First-principles data

1. anatase TiO2 [I41/amd], at 6 gigapascals: GFN1-xTB (tight binding) V/N 10 Å³/atom [lab value: TiO2 (I41/amd) at ambient pressure: volume = 11.37 Å³/atom (298 K, diffraction)]
2. RuNiGe4 [R-3m]: LAK calculated bandgap energy 0.0 eV
3. tetragonal perovskite PbTiO3, (001)-plane biaxial strain: -3%: GW (G₀W₀@PBE) calculated direct gap Eg,dir 4.327 eV
4. SiP2O7 [P63/m], (0001)-plane biaxial strain: +2%: PET-OMAD-S (machine-learned potential) V/N 12 Å³/atom [lab value: unstrained SiP2O7 (P21/c): volume = 10.88 Å³/atom (diffraction)]
5. Bi3Sb3SeS2Te6, sheet, -0.8% biaxial strain in its plane: LDA (remark: doubtful) E_vac − E_VBM 5.1 eV
6. Ta2Mo2SeTe7 [Pm], +2.25% biaxial strain in the (001) plane, other dimensions held: LDA average DOS within approximately ±0.4 eV of the Fermi level 0.505 states/eV per atom
7. CuAg2BN2 [I4/mmm]: rSCAN (remark: doubtful: it includes the strain energy of another functional's geometry) formation energy from the elements 0.6 eV/atom
8. Co2SO4F2 [C2/c]: r²SCAN largest single-site spin moment (m_max) 2.740 μB
9. WMoCo6 [P-6m2], +3% uniaxial strain along [11-20]: GGA-PBE average DOS within approximately ±0.2 eV of the Fermi level 0.714 states/eV per atom, electron spin polarization in an energy window around EF -20.34 %, largest single-site spin moment (m_max) 0.395 μB, strain energy 10.92 meV atom⁻¹, uniaxial stress (tension positive) 9.863 GPa
10. TiW3CN3 [P3m1]: PET-OMat-S (machine-learned potential) C44 173.3 GPa, Poisson's ratio (Voigt–Reuss–Hill average) 0.260, isotropic aggregate VP 6.624 km/s, speed of sound (shear waves, polycrystal) 3.775 km/s, elastic Debye temperature θD 574.0 K
11. Zn5S3Se2 [I-4m2]: PET-OMAD-S (machine-learned potential) formation energy from the elements -0.8 eV/atom
12. Sr2ZrHfO6 [Pmm2]: SevenNet-0+D3(BJ) (machine-learned potential) bulk modulus K 156 GPa